TaCl4 (C2/m): theory against experiment

Volume: calculated: LDA 22.32 Å³/atom; MACE-MPA-0+D3(BJ) (machine-learned potential) 24.62 Å³/atom; PBEsol 26.77 Å³/atom; HSE06+D3 23.82 Å³/atom; vdW-DF-cx 24.97 Å³/atom; r2SCAN 26.19 Å³/atom; HSEsol 26.94 Å³/atom; PET-OMATPES (a learned potential that was trained on r2SCAN), at its own relaxed structure and not DFT's 26.03 Å³/atom; r2SCAN-L 25.71 Å³/atom; PBE 31.46 Å³/atom; HSE06 30.66 Å³/atom; r2SCAN+D3 24.51 Å³/atom; PBE0 30.7 Å³/atom; revTPSS 35.89 Å³/atom | expt.: 24.57 Å³/atom (diffraction)
Formation energy: calculated: optB86b-vdW -1.527 eV/atom; vdW-DF-cx -1.477 eV/atom; PBE0 -1.456 eV/atom; revPBE+D3 -1.408 eV/atom; PBE+D3 -1.429 eV/atom; BEEF-vdW -1.436 eV/atom; r2SCAN -1.566 eV/atom; MS2 -1.373 eV/atom; PET-OMATPES (a learned potential that was trained on r2SCAN), at its own relaxed structure and not DFT's -1.557 eV/atom; PBEsol -1.391 eV/atom; PBE -1.364 eV/atom; HSE06 -1.447 eV/atom; LDA -1.55 eV/atom; rVV10 -1.513 eV/atom | expt.: -705 kJ/mol, or -1.461 eV/atom (formation enthalpy, monoclinic, 298 K)
Density: calculated: PBE+D3(BJ) 4.435 g/cm³; r2SCAN+rVV10 4.43 g/cm³; r2SCAN 4.09 g/cm³ | expt.: 4.35 g/cm³ (monoclinic); 4.32 g/cm³ (monoclinic, X-ray density)